| formula | space group | case | experiment | theory | remark | result |
|---|---|---|---|---|---|---|
| Rb₂Sb₂Si | Ibam, No. 72 | (010) in-plane biaxial strain of +1% | - | PBEsol | - | atomic volume 38.7 A^3/atom |
| Ag₂CuInS₄ | I-42m, No. 121 | (001) in-plane biaxial strain of +1.6% | - | PBEsol | doubtful: the average over energy may be far from the value at the Fermi level itself, and can even change the other way | density of states N(E) averaged over approximately E_F ± 0.2 eV 0.677 states/eV per atom |
| Cu2MnGeS4 | I-42m | - | - | HSE06 | - | magnetization M 0.62 μ_B/atom |
| Ba₂In₇Pd | P-4m2, No. 115 | - | - | r2SCAN | - | formation energy from the elements -0.53 eV atom⁻¹ |
| AlIn₃La₁₂ | P4/mmm, No. 123 | - | - | PBEsol | - | elastic constant C33 63.93 GPa; elastic constant C44 28.03 GPa; Voigt-Reuss-Hill Poisson ratio ν_VRH 0.284; longitudinal sound velocity v_l (polycrystalline) 3.231 km s⁻¹; shear sound speed (polycrystalline) 1.775 km s⁻¹; Debye temperature from elastic wave velocities 189.1 K |
| ClCuH₂O | Pmma, No. 51 | - | - | PBEsol | - | Debye temperature from elastic wave velocities 244.9 K |
| CaCu₂GaY | Imm2, No. 44 | - | - | HISS | - | atomic volume 20.3 A^3/atom |
| GaInAl2N4 | C2/m | on the lattice of ScInAl2N4 | - | SCAN+rVV10 | - | calculated bandgap energy 2.26 eV |
| Au6Al | R-3 | at 20 GPa | - | PBEsol | doubtful: two programs disagree under PBEsol | n(193 nm) 1.530 |
| AgI₄Li₂Na | Ama2, No. 40 | - | - | HSE06 | - | formation energy from the elements -1.19 eV atom⁻¹ |
| rock-salt potassium chloride | - | - | longitudinal speed of sound 3.88 km/s (sylvite), transverse speed of sound 2.182 km/s (rock salt, 298 K, Hill average from single-crystal elastic constants, ultrasonic pulse), Debye temperature 230 K (approximate) | SevenNet-0 (machine-learned potential) | - | longitudinal sound velocity v_l (polycrystalline) 3.398 km s⁻¹; shear sound speed (polycrystalline) 1.863 km s⁻¹; Debye temperature from elastic wave velocities 194.2 K |
| As₄Tb₃Zr | Cmmm, No. 65 | - | - | PET-OMat-S (machine-learned potential) | - | min. optical phonon freq. at Γ (imag. as negative) 77.99 1/cm |
| Ge₂PbSe₃ | P2₁/m, No. 11 | - | - | WC | doubtful: it includes the strain energy of another functional's geometry | formation energy from the elements -0.27 eV atom⁻¹ |
| Hg5Se4Te | R3m | - | - | PBEsol | - | atomic volume 30.1 A^3/atom |
| aluminium arsenate (AlAsO₄) | C2, No. 5 | - | - | HSE06 | - | energy per atom referenced to the C2221 atomic arrangement 188.9 meV per atom |
| MnPt3Ni4 | P4/mmm | +0.5% biaxial strain in the (001) plane | - | r2SCAN | not the ground state | magnetization M 1.05 μ_B/atom |
| indium bismuthide (InBi) | P4/mmm, No. 123 | P = 4 GPa | - | rSCAN | - | calculated bandgap energy 0.00 eV |
| ZnSnP14 | Pnma | +3% uniaxial strain along [010], other dimensions held | unstrained ZnSnP14 (Pnma): band gap 1.6 eV | WC | doubtful: the k-points may have missed a band edge, or a crossing of bands | calculated bandgap energy 0.85 eV |
| Ag₃AuLa₄ | P4/mmm, No. 123 | P = 2 GPa | - | LAK | - | density of states N(E) averaged over approximately E_F ± 0.2 eV 0.944 states/eV per atom |
| Al₂Li₂S₃Se | P1, No. 1 | P1 configuration, 58% heteroatomic pairs | - | SG4 | doubtful: it includes the strain energy of another functional's geometry | formation energy from the elements -1.06 eV atom⁻¹ |
| P₂ScTi | R-3m, No. 166 | - | - | MACE-MPA-0 (machine-learned potential) | - | formation energy from the elements -1.32 eV atom⁻¹ |
| thallous oxide (Tl₂O) | R-3m, No. 166 | - | volume 22.51 Å³/atom (diffraction) | r2SCAN+D3(BJ) | - | atomic volume 22.9 A^3/atom |
| C₁₀H₁₀Cl₆IN₂P | C2/m, No. 12 | - | - | LDA | doubtful | direction-averaged hole mass m_h (harmonic mean) 1.954 m0 |
| Cs₂F₆Mo | P-3m1, No. 164 | - | - | MACE-MPA-0 (machine-learned potential) | - | atomic volume 21.0 A^3/atom |
| tetragonal yttrium disilicide | - | (001) in-plane biaxial strain of +1.2% | - | PET-OMat-S (machine-learned potential) | - | energy difference ΔE with respect to the unstrained lattice 1.317 meV per atom; average in-plane stress (tensile positive) 0.795 GPa |
| Co₅TaZn₄ | P4/mmm, No. 123 | - | - | MACE-MPA-0 (machine-learned potential) | - | min. optical phonon freq. at Γ (imag. as negative) 66.16 1/cm |
| ZnBe2S2Se | C222 | - | - | PET-OMAD-S (machine-learned potential) | - | B_0 90 GPa |
| SrPbTeO6 | P312 | - | - | r2SCAN | - | elastic constant C13 50.82 GPa; elastic constant C33 92.84 GPa; elastic constant C44 39.26 GPa; Voigt-Reuss-Hill Poisson ratio ν_VRH 0.302; longitudinal sound velocity v_l (polycrystalline) 4.824 km s⁻¹; shear sound speed (polycrystalline) 2.567 km s⁻¹ |
| L12 Cu₃Pt | - | uniaxial strain ε = +1.5% along [110] | - | rVV10 | - | atomic volume 13.3 A^3/atom |
| BiSbSc₂Ti₂ | Cmmm, No. 65 | - | - | HSE06 | - | calculated bandgap energy 0.00 eV |
| Pd₂S₃Se | P2₁, No. 4 | - | - | OFR2 | - | density of states N(E) averaged over approximately E_F ± 0.4 eV 0.150 states/eV per atom |
| Mg₄STe₃ | Amm2, No. 38 | - | - | M08-SO | - | calculated min. direct gap 3.841 eV |